Simulation summary

crystal & space group & case & functional & remark & result & observed \\
\hline
ordered Ti0.2Zr0.8 & I4/m & - & r²SCAN & - & basal-plane resistivity due to electron-phonon scattering at room temperature 64.92 uOhm cm; phonon resistivity ρph parallel to c at room temperature 71.01 uOhm cm; electron-phonon coupling strength λ 1.106; mean free path le of conduction electrons at room temperature 1.602 nm & - \\
ordered W0.5Mo1.5Nb & Amm2 & - & r²SCAN & - & room-temperature resistivity 4.6 uOhm cm & - \\
HfZrInGa & P4mm & - & GGA-PBEsol & - & formation energy -0.43 eV/atom & - \\
KIrF6 & R-3m & - & WC & - & magnetization M 0.25 μB/atom & - \\
La2Al2SeS3 & Cm & - & PET-OMat-S+D3(BJ) (machine-learned potential) & - & S-wave velocity of the polycrystalline material 2.950 km/s; Debye temperature ΘD from the average sound velocity 346.6 K & - \\
Ba2BiI & R-3m & - & DFT-LDA & - & cell volume per atom 43.0 Å³/atom & - \\
ZrGeO4 & Cmmm & +1.6% biaxial strain in the (010) plane & DFT-LDA & - & cell volume per atom 11.3 Å³/atom & unstrained ZrGeO4 (I41/a): volume = 10.41 Å³/atom (diffraction) \\
TiRh3 & Pm-3m & - & PET-OMat-S (machine-learned potential) & without LO-TO splitting & ω_max(Γ) 212 cm^-1 & - \\
BaFeCoP2 & I-4m2 & - & HSE & - & electronic density of states near the Fermi level (within about 0.2 eV) 0.240 states/eV per atom; modulus of rigidity (Hill average) 72.92 GPa; aggregate Young's modulus Y (VRH) 177.1 GPa; elastic stiffness constant C11 241.5 GPa; elastic stiffness constant C12 47.45 GPa; elastic stiffness constant C13 57.21 GPa & - \\
Ga2STe2 & Imm2 & at 2 GPa & r²SCAN & - & cell volume per atom 27.4 Å³/atom & - \\
RbFeO3 & R-3m & - & MACE-MPA-0 (machine-learned potential) & - & incompressibility 46 GPa & - \\
TiPt2Ni & P4/mmm & - & HSE & - & lowest ω_opt(Γ) (< 0 if imaginary) 96.27 cm^-1 & - \\
LaAgIn5 & P4/mmm & - & r²SCAN & - & cell volume per atom 25.9 Å³/atom & - \\
YInGaAlP4 & Pm & - & r²SCAN & - & formation energy -0.66 eV/atom & - \\
HfPd5Al & P4/mmm & - & GGA-PBEsol & - & formation energy -0.80 eV/atom & - \\
In5Ga2As7 & I-4m2 & - & PBEsol+D3(BJ) & doubtful: it includes the strain energy of another functional's geometry & formation energy -0.18 eV/atom & - \\
Ta2Ti3C2N3 & P-6m2 & - & r2SCAN+D3(BJ) & - & electronic density of states near the Fermi level (within about 0.2 eV) 0.423 states/eV per atom; spin polarisation near the Fermi level 14.06 %; maximum local spin moment 0.593 μB & - \\
HfPtNiGa & F-43m & - & DFT-LDA & - & electronic density of states near the Fermi level (within about 0.2 eV) 0.627 states/eV per atom; average vF 4.349 10⁵ m/s & - \\
MnReAl10 & Imm2 & - & HSE & - & formation energy -0.04 eV/atom & - \\
CoNi3Ga4Ge4 & I-42m & - & DFT-LDA & - & electronic density of states near the Fermi level (within about 0.4 eV) 0.506 states/eV per atom & - \\
MgCu2SnSSe3 & Cm & - & r²SCAN & - & average electron effective mass 0.09 m_0 & - \\
ZnInAl3 & Cm & - & r²SCAN & - & cell volume per atom 19.2 Å³/atom & - \\
Na4AuIBrCl & P2/m & - & r²SCAN & - & max. Γ phonon freq. (computed cell) 197.3 cm^-1; energy of mixing ΔE_mix (reference states: Na4AuBr2Cl and Na4AuI2Cl, both in space group P2/m) -1.665 meV atom⁻¹ & - \\
Al2CF2 & P-3m1 & - & PET-MAD-S 1.6 (machine-learned potential) & doubtful: the cell is unstable against strain in DFT & elastic stiffness constant C44 8.66 GPa; ν (Hill average) 0.313; polycrystalline longitudinal sound velocity 5.772 km/s; S-wave velocity of the polycrystalline material 3.013 km/s; Debye temperature ΘD from the average sound velocity 457.0 K & - \\
BaSrBiSbO6 & R3 & - & PET-OMat-S (machine-learned potential) & - & cell volume per atom 15.8 Å³/atom & - \\
SrIr2P2 & P3_221 & - & r2SCAN+rVV10 & - & formation energy -1.02 eV/atom & - \\
wurtzite-derived Mg2SbN3 & - & - & AM05 & - & mean clamped-ion dielectric constant 5.429; n∞ (orientational average) 2.330 & - \\
Y2BiSbTe6 & Pm & - & GGA-PBEsol & - & incompressibility 45 GPa & - \\
ordered YGa0.5Al0.5 & P4/mmm & - & HSE & - & incompressibility 66 GPa & - \\
SrCaZn2Si2 & P-3m1 & - & GGA-PBEsol & - & resistivity–mean free path product in the basal plane 51.39 10⁻¹⁶ Ω m²; c-axis resistivity scaling figure of merit (ρ0λ) 83.09 10⁻¹⁶ Ω m²; ν (Hill average) 0.193; polycrystalline longitudinal sound velocity 5.366 km/s; S-wave velocity of the polycrystalline material 3.309 km/s; Debye temperature ΘD from the average sound velocity 389.7 K & - \\
CaTi2S5 & C2 & - & MACE-MPA-0 (machine-learned potential) & - & cell volume per atom 21.8 Å³/atom & - \\
3R-GaSe & - & uniaxially strained by +2% along [1-100] & rVV10 & - & cell volume per atom 25.9 Å³/atom & unstrained GaSe (P63/mmc): volume = 24.24 Å³/atom (diffraction) \\